{"compound": "monoclinic PdCu2Au2Zn2", "space_group": "C2/m, monoclinic", "method": "DFT (r2SCAN)", "calculated band gap [eV]": 0.00}
{"compound": "monoclinic LiTeF5", "space_group": "Cc, monoclinic", "method": "hybrid DFT (HSE06)", "calculated band gap [eV]": 7.06}
{"compound": "monoclinic La2CuZrO6", "space_group": "P21/m, monoclinic", "method": "hybrid DFT (HSE06)", "calculated band gap [eV]": 3.19}
{"compound": "CdAu2F12", "space_group": "C2/c", "method": "DFT (r2SCAN)", "calculated band gap [eV]": 2.55}
{"compound": "tetragonal AcSF", "space_group": "P4/nmm, tetragonal", "method": "DFT (r2SCAN)", "calculated band gap [eV]": 2.40}
{"compound": "tetragonal Zr3Ru2Pd", "space_group": "P4/mmm, tetragonal", "method": "DFT (r2SCAN)", "calculated band gap [eV]": 0.00}
{"compound": "orthorhombic TmPd2Si", "space_group": "Pnma, orthorhombic", "method": "DFT (r2SCAN)", "remark": "4f levels left out", "calculated band gap [eV]": 0.00}
{"compound": "tetragonal Sc2MgAu3", "space_group": "P4/mmm, tetragonal", "method": "DFT (r2SCAN)", "calculated band gap [eV]": 0.00}
{"compound": "monoclinic NiCo3(PO4)4", "space_group": "Pm, monoclinic", "method": "hybrid DFT (HSE06)", "calculated band gap [eV]": 1.69}
{"compound": "monoclinic Zn3GeF8", "space_group": "Cm, monoclinic", "method": "hybrid DFT (HSE06)", "calculated band gap [eV]": 5.53}
{"compound": "rutile SnO2", "space_group": "P42/mnm", "experiment": "band gap = 3.62 eV (300 K)", "method": "hybrid DFT (HSE06)", "calculated band gap [eV]": 2.84}
{"compound": "β-TcCl3", "method": "hybrid DFT (HSE06)", "calculated band gap [eV]": 1.76}
{"compound": "Pb2IF3", "space_group": "Cmcm", "method": "DFT (r2SCAN)", "calculated band gap [eV]": 3.47}
{"compound": "orthorhombic AgTe5", "space_group": "Cmcm, orthorhombic", "method": "hybrid DFT (HSE06)", "calculated band gap [eV]": 0.00}
{"compound": "Ca4GeAs", "space_group": "P4/mmm", "method": "DFT (r2SCAN)", "calculated band gap [eV]": 0.00}
{"compound": "orthorhombic MgZn2O3", "space_group": "Immm, orthorhombic", "experiment": "MgZn2O3 (alloy, P63mc): band gap = 3.99 eV (film, optical transmission)", "method": "hybrid DFT (HSE06)", "calculated band gap [eV]": 3.55}